Computed values

Task: estimate the HSE12 result for the (110) surface of Zr5In3 (space group Fmmm) (12.7 Å film).
Answer: work function φ 4.15 eV

Task: estimate the r²SCAN result for the (110) facet of BiCuCa (space group F-43m) (7.0 Å thick).
Answer: IP 3.95 eV

Q: What does r²SCAN+D3(BJ)-ATM give for the neutral point defect In_Te in InTeI (space group C2/m) (supercell of 36 atoms)?
A: The calculated largest E_g near the Fermi energy is 0.535 eV and the calculated E_gap (HOMO-LUMO) is 0.000 eV.

Q: What does DD-PBE0 give for Ta6BaO16 (space group Amm2)?
A: The calculated largest E_g near the Fermi energy is 3.962 eV and the calculated E_gap (HOMO-LUMO) is 3.962 eV.

Task: estimate the r²SCAN+D3(BJ)-ATM result for IrCaO4 (space group P21/c).
Answer: magnetization M 0.17 Bohr magnetons per atom

Q: What does GGA-PBEsol give for the neutral point defect Y_Mg (site 2 of 2) in YMg6Ca (space group P4/mmm) (supercell of 32 atoms)?
A: The D(E) averaged from about 0.4 eV below to about 0.4 eV above E_F is 0.778 states/eV per atom.

Q: What does GGA-PBEsol give for the neutral point defect V_C (next to 6 Hf) in ordered Hf0.75Zr0.25C (space group Pm-3m) (supercell of 64 atoms) (remark: doubtful: the k-mesh, or the interpolation on it, may be too coarse)?
A: The D(E) averaged from about 0.4 eV below to about 0.4 eV above E_F is 0.149 states/eV per atom.

Task: estimate the GGA-PBEsol result for a thin (010)-oriented layer of PtIr2 (approximately 12 Å thick).
Answer: lattice constant a 3.848 Å, b-axis lattice constant 3.856 Å, avg. NN distance r_NN 2.663 Å and thickness between the outermost atoms 9.591 Å

Task: estimate the r²SCAN result for the point defect P_Se (2-fold site) in ZnNa2Ge2Se6 (space group Fmmm) (substitution level 1/24).
Answer: net μ_spin per cell 1 μB and maximum spin magnetic moment on a single atom 0.453 μB

Q: What does HSE give for Pd3CuZn (space group Cmcm) (remark: doubtful)?
A: The D(E) averaged from about 0.2 eV below to about 0.2 eV above E_F is 0.267 states/eV per atom.

Q: What does GGA-PBEsol give for the (110) facet of Cr2FeSe4 (space group C2/m) (13.6 Å thick) (remark: doubtful: the average over energy may be far from the value at the Fermi level itself, and can even change the other way)?
A: The D(E) averaged from about 0.2 eV below to about 0.2 eV above E_F is 0.685 states/eV per atom.

Q: What does r²SCAN give for Sb substituting for Si in Ba2CuSi2O7 (space group P-421m) (1 in 8)?
A: The lattice constant a is 8.384 Å, the cell parameter along the c axis is 5.342 Å, the average nearest-neighbor distance at the 4-coordinate dopant site is 1.879 Å and the ΔV/V (per-atom volumes) is 2.457 %.

Q: What does r²SCAN+rVV10 give for the (11-20) facet of AuNi2PtSc4 (space group R-3m) (4.6 Å thick)?
A: The calculated band gap is 0.00 eV.

Q: What does SCAN0 give for a neutral S vacancy (site 1 of 2) in Zn7S3Te4 (space group Imm2) (28-atom cell)?
A: The calculated largest E_g near the Fermi energy is 2.312 eV and the calculated E_gap (HOMO-LUMO) is 2.312 eV.

Task: estimate the SOGGA result for the point defect Sn_Ga in Ga2AgAsSe2 (space group I-4m2) (substitution level 1/10) (remark: doubtful: it includes the strain energy of another functional's geometry).
Answer: substitution energy 1.06 eV

Task: estimate the PET-MAD-S 1.6 (machine-learned potential) result for NbMo3 (space group R-3m).
Answer: bulk modulus K 170 GPa

Task: estimate the HSE result for the (010) surface of V3B4 (space group Immm) (6.0 Å film).
Answer: D(E) averaged from about 0.2 eV below to about 0.2 eV above E_F 0.193 states/eV per atom, spin polarisation near the Fermi level -35.64 % and maximum spin magnetic moment on a single atom 1.830 μB

Q: What does r²SCAN give for the (110) facet of Mn2TaHf (space group P4/mmm) (6.5 Å thick)?
A: The magnetization M is 0.77 Bohr magnetons per atom.

Q: What does N12 give for the point defect Se_Br (site 4 of 5) in NiY6Br10 (space group P-1) (substitution level 1/20) (remark: doubtful)?
A: The calculated largest E_g near the Fermi energy is 0.446 eV.

Q: What does HSE give for the point defect Mn_Si (site 4 of 5) in Sn7Si5 (space group Pm) (substitution level 1/10) (remark: doubtful: the moment doesn't fit the electron count, so bands are partly filled on this k-mesh)?
A: The calculated E_gap (HOMO-LUMO) is 0.000 eV, the net μ_spin per cell is 3.75 μB and the maximum spin magnetic moment on a single atom is 4.218 μB.

Q: What does BEEF-vdW give for the (100) facet of SnVO4 (space group I41md) (9.8 Å thick)?
A: The work function φ is 5.42 eV.

Task: estimate the HSE result for Ti3Nb2C4 (space group C2/m).
Answer: calculated band gap 0.00 eV

Q: What does r²SCAN give for the point defect Ga_Ta in M-TaYO4 (substitution level 1/4)?
A: The calculated largest E_g near the Fermi energy is 3.981 eV and the calculated E_gap (HOMO-LUMO) is 0.639 eV.
Measurements on undoped TaYO4 (C2/c) find a band gap of 5.0 eV (transmittance).

Task: estimate the r²SCAN result for CrSeI (space group P21/m).
Answer: magnetization M 1.00 Bohr magnetons per atom